Computed values

MnCd3O4 (Pm-3m), uniaxially strained by -4.5% along [001], zero transverse strain; PET-OMat-S (machine-learned potential); E(ε) − E(0): 18.99 meV per atom; applied uniaxial stress (σ > 0 for tension): -11.20 GPa
La3Ni2B2N3 (I4/mmm), +2.4% biaxial strain in the (001) plane; DFT-LDA; cell volume per atom: 13.9 Å³/atom; vs experiment: unstrained La3Ni2B2N3 (I4/mmm): volume = 14.30 Å³/atom (diffraction)
titanium carbide (P63/mmc); GFN1-xTB (tight binding); total energy with respect to the NaCl-type structure: 189.7 meV per atom
NiMn3Li4O8 (R-3m); DFT-LDA (remark: not the ground state); total magnetic moment per atom: 0.56 Bohr magnetons per atom
SrBaO2 (R-3m), -3.6% isotropic strain within the (11-20) plane; PET-OMat-S (machine-learned potential); E(ε) − E(0): 25.25 meV per atom; average in-plane normal stress (+ tensile, − compressive): -5.869 GPa
Mg2MnLa (P4/mmm); DFT (PBEsol); formation energy per atom: 0.22 eV/atom
PZT 50/50 (P4/mmm); DFT (PBEsol); lattice parameter a: 4.048 Å; unit-cell parameter c: 8.020 Å; calculated density: 8.206 g cm⁻³; average nearest-neighbour interatomic distance: 2.140 Å
InGa2Al2P5 (R3m), on the lattice of InGa2Al2As5; DFT (PBEsol); conduction-band effective mass: 0.08 m_0
ZnCd3Pb2Se6 (P4/mmm), at a pressure of 0.5 GPa; DFT (PBEsol); near-Fermi-level density of states (DOS, window half-width ≈ 0.4 eV): 0.197 states/eV per atom
tetragonal diplatinum silicide, +3.6% biaxial strain in (110), no Poisson relaxation; DFT (PBEsol); softest optical mode frequency at q = 0 (negative if unstable): 106.8 cm⁻¹
ZnMn2Te3 (P-3m1), ε_[0001] = -1.5%, uniaxial; r2SCAN meta-GGA; total magnetic moment per atom: 1.52 Bohr magnetons per atom
gamma-InSe (R3m); PBE+D3(BJ); polycrystalline shear modulus in the Voigt-Reuss-Hill approximation: 14.96 GPa; modulus of elasticity (Hill average): 37.91 GPa; second-order elastic constant C11: 63.98 GPa; second-order elastic constant C12: 20.57 GPa; second-order elastic constant C13: 13.49 GPa
CrCuTe2 (P-4m2), ε_[100] = -1%, uniaxial; DFT (PBEsol); unit-cell parameter c: 5.882 Å; calculated density: 5.922 g cm⁻³; average nearest-neighbour interatomic distance: 2.552 Å; minimum distance from Cr to its nearest neighbors: 2.592 Å; d_max from Cr to its first coordination shell: 2.592 Å; mean ε_trans: 0.412 %
Ni2PdRuGe4 (Pm); DFT-LDA; cell volume per atom: 13.9 Å³/atom
ilmenite-type manganese metagermanate, +2.4% isotropic strain within the (0001) plane; PBE+U; total magnetic moment per atom: 0.00 Bohr magnetons per atom
Sn4SeTe3 (C2/m); r2SCAN meta-GGA; cell volume per atom: 31.0 Å³/atom